Calculated properties

orthorhombic In2BaTe2Se2 in F222 | G0W0 with spin-orbit coupling | calculated bandgap 2.53 eV
orthorhombic Pb2Rb2Te3 in Pnma | DFT-HSE06 | calculated bandgap 1.59 eV
tetragonal SnHf24Si7O64 in P-42m | DFT-HSE06 | calculated bandgap 6.17 eV
Ca2MgO3 in P-3m1 | DFT-HSE06 | calculated bandgap 5.74 eV
orthorhombic HfSc2O5 in Cmcm | DFT-r2SCAN | calculated bandgap 5.30 eV
zinc selenide | DFT-HSE06 | calculated bandgap 2.33 eV [expt.: band gap = 2.7 eV (p-type)]
triclinic Al15Mg24AsN32 in P1 | r²SCANh | calculated bandgap 3.09 eV
defect chalcopyrite cadmium thiogallate in I-4 | DFT-HSE06 | calculated bandgap 3.27 eV [expt.: band gap = 3.44 eV]
tetragonal Ag6SrSi2 in P4/mmm | r²SCAN+rVV10 | calculated bandgap 0.00 eV
orthorhombic NiYSr in Cmcm | DFT-r2SCAN | calculated bandgap 0.00 eV
orthorhombic potassium stannate in Pnma | DFT-HSE06 | calculated bandgap 3.95 eV
tetragonal Ti2ZrGe in P4_2/n | r²SCAN+rVV10 | calculated bandgap 0.00 eV
tetragonal MgGeTeO6 in P4_2nm | DFT-HSE06 | calculated bandgap 3.17 eV
triclinic AlGa7La8O24 in P-1 | DFT-HSE06 | calculated bandgap 5.66 eV
orthorhombic V6Si5 in Ibam | DFT-r2SCAN | calculated bandgap 0.00 eV
Bi3SbTe6 in Cm | DFT-HSE06 | calculated bandgap 0.79 eV
rhombohedral barium titanate in R3m | DFT-HSE06 | calculated bandgap 3.96 eV [expt.: BaTiO3 (P4mm): band gap = 3.1 eV (bulk)]
trigonal Mg4Ca7BaO12 in P3m1 | PBE0 | calculated bandgap 5.97 eV
Ta3AlC2 in P63/mmc | DFT-r2SCAN | calculated bandgap 0.00 eV
AuI3 in P21/c | DFT-HSE06 | calculated bandgap 0.77 eV
SrZrO3 in R3m | DFT-HSE06 | calculated bandgap 4.98 eV
tetragonal HgMg3Te4 in I-42m | DFT-HSE06 | calculated bandgap 2.30 eV
spiroffite (Mn2Te3O8) | DFT-HSE06 | calculated bandgap 3.60 eV
beta-uranium disilicide | DFT-PBEsol | calculated bandgap 0.00 eV
monoclinic Nb5ZrC5 in Cm | DFT-r2SCAN | calculated bandgap 0.00 eV
HgGeS in P21/m | DFT-HSE06 | calculated bandgap 0.11 eV
rock-salt scandium bismuthide, without spin polarization | DFT-r2SCAN | calculated bandgap 0.00 eV
hexagonal scandium oxysulfide in P6_3/mmc | GW (G0W0@r²SCAN) | calculated bandgap 3.88 eV
tetragonal Al2GeS in I-42d | DFT-HSE06 | calculated bandgap 1.77 eV
orthorhombic CdAg2SiS4 in Pmn2_1 | DFT-HSE06 | calculated bandgap 2.20 eV [expt.: band gap = 2.56 eV (powder, diffuse reflectance)]
AgCdGaS3 in Cm | r²SCAN+rVV10 | calculated bandgap 0.85 eV
orthorhombic zinc hypophosphite in Pmma | DFT-HSE06 | calculated bandgap 5.76 eV